First-principles data

Within HSE06+D3(BJ), ReSTe (F$\bar{4}$3m, no. 216) is found to have a computed E$_g$ (direct) of 1.167 eV.
Within non-SCC DFTB+LJ (tight binding), h-boron nitride ((0001) biaxial strain, ε = -1%) is found to have a computed E$_g$ (direct) of 3.425 eV. In the lab, BN (hexagonal (layered), P63/mmc) shows a smallest direct gap of 6.42 eV (film, 300 K, photocurrent excitation spectroscopy).
Within DFT (r2SCAN), C (Fd-3m) is found to have a computed E$_g$ (direct) of 5.896 eV. Experiment gives it a smallest direct gap of 7.3 eV (diamond).
Within LAK, ScGa2AlO6 (Cm) (+0.75% biaxial strain in the (100) plane) is found to have a computed E$_g$ (direct) of 3.583 eV.
InAl3Sb4 (R3m) (on the lattice of InGa3Sb4) was studied in HSEsol, where its computed E$_g$ (direct) equals 1.572 eV.
SnSi5 (Imm2) (-3% biaxial strain in the (001) plane, other dimensions held) was studied in mBJ, where its computed E$_g$ (direct) equals 0.966 eV.
Within GW (G0W0 from PBE), rock salt calcium selenide (Fm$\bar{3}$m, no. 225) (uniaxial strain ε = +1.5% along [110]) is found to have a computed E$_g$ (direct) of 4.303 eV. Experimentally, unstrained CaSe (NaCl structure, Fm-3m) has a smallest direct gap of 4.9 eV (2 K, at X).
Within GW (G0W0 from LDA), RbNaHI (P4mm, no. 99) (+2% [001] uniaxial strain, lateral dimensions fixed) is found to have a computed E$_g$ (direct) of 5.638 eV.
Ga$_2$AlAs$_3$ (P3m1, no. 156) was studied in PBE+D4, where its computed E$_g$ (direct) equals 0.790 eV.
TiSiC$_2$ (P3m1, no. 156) was studied in hybrid DFT (HSE06), where its computed E$_g$ (direct) equals 1.655 eV.
Mg$_2$SnSiO$_6$ (R3, no. 146) was studied in DFT-PBEsol, where its computed E$_g$ (direct) equals 3.681 eV.
lithium selenide (Fm$\bar{3}$m, no. 225) (P = 4 GPa) was studied in DFT-PBE, where its computed E$_g$ (direct) equals 3.790 eV.
zirconium silicate (Cmmm, no. 65) was studied in r2SCANh, where its computed E$_g$ (direct) equals 2.821 eV.
Within rev-vdW-DF2, alpha-germanium selenide (Pnma, no. 62) (uniaxial strain ε = +1.5% along [001]) is found to have a computed E$_g$ (direct) of 0.926 eV. In experiments on unstrained GeSe (Pnma), the smallest direct gap is 1.15 eV (single crystal, room-temperature absorption).
Within GW (G0W0 from LDA), WMoTe4 (P-6m2) is found to have a computed E$_g$ (direct) of 1.158 eV.
Within GW (G0W0 from LDA), tetragonal PbTiO3 (P4mm) (-1% biaxial strain in the (001) plane) is found to have a computed E$_g$ (direct) of 4.118 eV.
Within HSE06@PBE, tin dioxide (C2/c, no. 15) is found to have a computed E$_g$ (direct) of 2.747 eV. Experiment gives SnO2 (P42/mnm) a band gap of 3.6 eV (n-type).
cubic CsCdCl3 (Pm-3m) was studied in GW (G0W0 from PBE), where its computed E$_g$ (direct) equals 4.066 eV. Experiment gives CsCdCl3 (P63/mmc) an optical gap of 4.75 eV (optical absorption).
Within GW (G0W0 from PBE), GaAl3N4 (P-43m) (-1% biaxial strain in the (001) plane) is found to have a computed E$_g$ (direct) of 4.702 eV. In the lab, Al0.75Ga0.25N (alloy, wurtzite, P63mc) shows a band gap of 5.25 eV (film, 300 K, deep-UV photoluminescence).
Within GW (G0W0 from PBE), PbS (Fm-3m) (on the lattice of PbSe) is found to have a computed E$_g$ (direct) of 0.956 eV. In the lab, unstrained PbS (rocksalt, Fm-3m) shows a smallest direct gap of 0.41 eV (300 K, direct).
Within GW (G0W0 from PBE), zinc blende ZnS is found to have a computed E$_g$ (direct) of 3.364 eV. When ZnS (F-43m) is measured, the band gap is 3.7 eV (295 K, optical transmission).
calcium peroxide (I4/mmm, no. 139) (in the SrO$_2$ lattice) was studied in PBE0, where its computed E$_g$ (direct) equals 5.381 eV.
LaLuAl$_2$O$_6$ (R32, no. 155) was studied in DFT (r2SCAN), where its computed E$_g$ (direct) equals 5.625 eV.
Within HSE06@PBE, a sheet of MoSe2 (-1% biaxial strain in its plane) is found to have a computed E$_g$ (direct) of 2.024 eV.